Calculated properties

tetragonal VMo2O6 (space group P4_2/mnm, tetragonal) by DFT-HSE06 => volume per atom 10.7 Å^3/atom
hexagonal Zn2V3O8 (space group P6_3mc, hexagonal) by DFT-HSE06 => volume per atom 10.6 Å^3/atom
trigonal Mg3Se2S (space group P-3m1, trigonal) by r2SCAN+rVV10 => volume per atom 19.3 Å^3/atom
monoclinic Ni3(PO4)(P2O7) (space group P2_1/c, monoclinic) by r2SCAN+U => volume per atom 11.5 Å^3/atom
orthorhombic Sr2ZnS3 (space group Pnma, orthorhombic) by r2SCAN+rVV10 => volume per atom 23.3 Å^3/atom
orthorhombic Ti3V2Mn3 (space group Immm, orthorhombic) by DFT-r2SCAN => volume per atom 13.6 Å^3/atom
orthorhombic Ca5Ga2N4 (space group Cmce, orthorhombic) by DFT-r2SCAN => volume per atom 17.4 Å^3/atom
tetragonal MnNi4 (space group I4/m, tetragonal) by DFT-r2SCAN => volume per atom 11.1 Å^3/atom
SiAs4Se8 (space group P-4) by r2SCAN+rVV10 => volume per atom 27.6 Å^3/atom
Hf4Fe4Ge7 (space group I4/mmm) by DFT-r2SCAN => volume per atom 15.3 Å^3/atom
NaTi4Te8 (space group R-3m) by r2SCAN+rVV10 => volume per atom 29.5 Å^3/atom
orthorhombic Fe5Ga2B2 (space group Cmce, orthorhombic) by DFT-r2SCAN => volume per atom 10.8 Å^3/atom
monoclinic SrLaNiRuO6 (space group Pc, monoclinic) by r2SCAN+rVV10 => volume per atom 12.0 Å^3/atom
orthorhombic dicobalt silicide by DFT-r2SCAN => volume per atom 10.4 Å^3/atom [lab value: volume 10.89 Å³/atom (diffraction)]
tetragonal LiSc3Ga4 (space group I4/mmm, tetragonal) by DFT-r2SCAN => volume per atom 17.9 Å^3/atom
cubic Co7Si (space group Fm-3m, cubic) by DFT-r2SCAN => volume per atom 10.8 Å^3/atom
hexagonal SmGa2 (space group P6/mmm, hexagonal) by DFT-r2SCAN => volume per atom 21.7 Å^3/atom [lab value: volume 21.66 Å³/atom (diffraction)]
Ta2Ga5 (space group P4/mbm) by DFT-r2SCAN => volume per atom 16.9 Å^3/atom
trigonal KNaSO4 (space group P3m1, trigonal) by DFT-r2SCAN => volume per atom 13.8 Å^3/atom [lab value: volume 13.96 Å³/atom (diffraction)]
orthorhombic Ga4SnS7 (space group Pmn2_1, orthorhombic) by DFT-r2SCAN => volume per atom 24.0 Å^3/atom [lab value: Ga4SnS7 (Pc): volume 22.91 Å³/atom (293 K, diffraction)]
orthorhombic Sc3S4 (space group Cmmm, orthorhombic) by DFT-r2SCAN => volume per atom 19.9 Å^3/atom
tetragonal MgGa2SnN4 (space group I-42m, tetragonal) by DFT-r2SCAN => volume per atom 12.6 Å^3/atom
chalcopyrite magnesium germanium diphosphide by DFT (LDA) => volume per atom 21.4 Å^3/atom
tetragonal TaVO4 (space group I4_1md, tetragonal) by DFT-HSE06 => volume per atom 11.0 Å^3/atom
Mn3Fe2Ge3 (space group P63/mcm) by DFT-r2SCAN => volume per atom 13.7 Å^3/atom
rock-salt holmium monoarsenide by DFT-r2SCAN => volume per atom 24.1 Å^3/atom [lab value: volume 24.00 Å³/atom (diffraction)]
trigonal Ti3TeS5 (space group P3m1, trigonal) by DFT-r2SCAN => volume per atom 21.5 Å^3/atom
tetragonal Ca5Si3 (space group I4/mcm, tetragonal) by DFT-r2SCAN => volume per atom 26.9 Å^3/atom [lab value: volume 27.13 Å³/atom (diffraction)]
orthorhombic SrAg3F6 (space group Cmmm, orthorhombic) by HSEsol => volume per atom 16.7 Å^3/atom
double perovskite LiPr2OsO6 by DFT-r2SCAN => volume per atom 12.3 Å^3/atom
cubic FeRh10B3 (space group Fm-3m, cubic) by DFT-r2SCAN => volume per atom 12.6 Å^3/atom
Zr3Tc2Zn (space group P-3m1) by DFT-r2SCAN => volume per atom 17.9 Å^3/atom